DFT results

formula, symmetry, functional, result, experimental value
MgAl2O4 (magnesium aluminium oxide), "Cmcm, no. 63", diffusion Monte Carlo on cohesion (with LDA's fixed nodes), DMC atomization energy per atom 6.05 eV atom⁻¹, MgAl2O4 (Fd-3m): cohesive energy = 6.101 eV per atom
Pr2CoC, Immm, r²SCAN, formation energy from the elements -0.16 eV atom⁻¹, -
α-arsenic monosulfide, -, G0W0 with spin-orbit coupling, computed E_gap 2.95 eV, "band gap = 2.4 eV (single crystal, photoconductivity threshold)"
Ga2GeS, "I-42d, no. 122", r²SCAN, ρ_calc 4.59 g/cc; energy above the convex hull of competing phases 11 meV atom⁻¹; E_coh per atom 3.51 eV atom⁻¹, -